Calculated properties

| Crystal | Symmetry | Theory | Calculated energy band gap [eV] | experiment |
|---|---|---|---|---|
| orthorhombic Ba2MgSb2 | Pnma, no. 62 | DFT-HSE06 | 1.13 | - |
| cubic perovskite RbMgF3 | Pm-3m, no. 221 | QSGW | 14.47 | - |
| tetragonal NaRh2ZnAs | I4/mmm, no. 139 | DFT-HSE06 | 0.00 | - |
| trigonal PbMgGe2Cl14 | P-31c, no. 163 | DFT-HSE06 | 2.93 | - |
| rhombohedral double perovskite Ba2BiTaO6 | - | DFT-HSE06 | 3.62 | Ba2BiTaO6 (R-3): band gap = 3.2 eV (film, 40 nm, optical absorption) |
| cubic CsLiWO4 | F-43m, no. 216 | DFT-r2SCAN | 5.04 | - |
| rhombohedral Rh3Te8 | R-3, no. 148 | DFT-r2SCAN | 0.00 | - |
| monoclinic Hf2N2Po | C2/c, no. 15 | DFT-HSE06 | 1.49 | - |
| Li4TiS4 | I-4 | DFT-HSE06 | 2.48 | - |
| orthorhombic Tl2UO4 | Cmce, no. 64 | DFT-HSE06 | 3.28 | - |
| BaOsSi | P4/nmm | DFT-PBE | 0.00 | - |
| orthorhombic CuAlS2 | Pmc21, no. 26 | HSE06+D3 | 3.12 | CuAlS2 (chalcopyrite, I-42d): band gap = 3.5 eV |
| La2S3 | Pnma | DFT-HSE06 | 1.76 | La2S3 (phase not stated): band gap = 2.8 eV |
| trigonal Ga2TeSe | P-3m1, no. 164 | DFT-HSE06 | 1.20 | GaTe0.5Se0.5 (alloy, monoclinic, C2/m): band gap = 1.8 eV (nanostructure, photoluminescence) |
| tetragonal In2TeO6 | P42/mnm, no. 136 | DFT-HSE06 | 2.53 | - |
| orthorhombic TlAgTe | Pnma, no. 62 | DFT-HSE06 | 1.08 | - |